When ordered Hf0.5Zr0.5B2 in P6/mmm (spin-orbit: if heavy) is calculated with the Boltzmann equation for a metal (on r²SCAN's electron-phonon coupling, with PBEsol's spin-orbit correction), the r2SCAN electron-phonon resistivity at 300 K, SOC-corrected where applicable is 5.47 μΩ·cm, the r2SCAN electron-phonon resistivity at 300 K in the lowest-resistivity direction, including any SOC correction is 5.04 μΩ·cm, the resistivity anisotropy ρ_max/ρ_min (r2SCAN, with any spin-orbit correction) is 1.31, the conduction-electron mean free path at 300 K calculated with r2SCAN plus any correction for spin-orbit interaction is 44.8 nm, the Drude transport lifetime τtr at T = 300 K is 43.9 fs and the r2SCAN square-wire resistivity ρ (w = 8 nm, T = 300 K, any SOC correction included) is 27.8 μΩ·cm. When GdYH2O2 in Pmc21 is calculated with r²SCAN, the modulus of rigidity is 69 GPa and the elastic modulus is 174 GPa. When GeNbWO5N in Cc is calculated with r²SCANh, the ΔHf is -1.91 eV atom⁻¹. We ran PBEsol on Zn(OH)2·H2O in P1 and found that its highest piezoelectric coupling k² for thickness-shear vibration is 12.2 %, its maximum e31,f is 0.29 C/m2 and its (e31,f²/ε)_max is 1.6 GPa. We ran HSE06 on Cs3AuSi4 in Pmmn and found that its ΔHf is -0.16 eV atom⁻¹. When Cs5NiO4 in Pbca (temperature: 300) is calculated with Boltzmann equation in r²SCAN+U, the mean relative phonon linewidth at 300 K (BTE, r2SCAN+U) is 18.94 %. We ran r²SCAN+rVV10 on Rb3As9P2 in Pbcn and found that its modulus of rigidity is 5 GPa and its elastic modulus is 13 GPa. When Pb5Te4I in I4/m is calculated with r²SCAN, the net magnetic moment μ is 0.00 Bohr magnetons per atom. When RbTlGa2Te3 in P2/m is calculated with r²SCAN+rVV10, the modulus of rigidity is 13 GPa and the elastic modulus is 33 GPa. We ran r²SCAN on Re8OsPt in P-3m1 and found that its inverse absorption coefficient α⁻¹ at 30.4 nm from time-dependent density functional theory is 29.1 nm, its 30.4 nm reflectivity calculated with time-dependent DFT is 0.48 % and its 58.4 nm reflectivity calculated with time-dependent DFT is 45.0 %. We ran r²SCAN on TiSiS in P4/nmm and found that its modulus of rigidity is 99 GPa and its elastic modulus is 239 GPa. We ran r²SCAN+rVV10 on TmInN2 in R-3m (remark: 4f moments left out) and found that its net magnetic moment μ is 0.00 Bohr magnetons per atom. When CuAl2-type Ta2Ni is calculated with r²SCAN, the average volume per atom is 15.4 Å³ per atom. In experiments on it, the volume is 15.69 Å³/atom (diffraction). We ran r²SCAN on Ba2VN3 in Cmce and found that its computed band-gap energy is 1.78 eV. When Ti5Si4 in Pnma is calculated with r²SCAN, the bulk modulus B0 is 150 GPa. We ran r²SCAN on Cu3MgS8 in R-3 and found that its lowest plasma energy ħω_p over all polarisations is 3.06 eV, its ratio of the second-largest to the largest principal plasma energy is 1, its solar absorptance αs (flat surface) is 61 %, its daylight transmittance at a film thickness of 10 nm is 84 %, its Q_LSP (−ε′/ε″) at 633 nm is 0.00 and its reflectance R at λ = 633 nm is 7 %.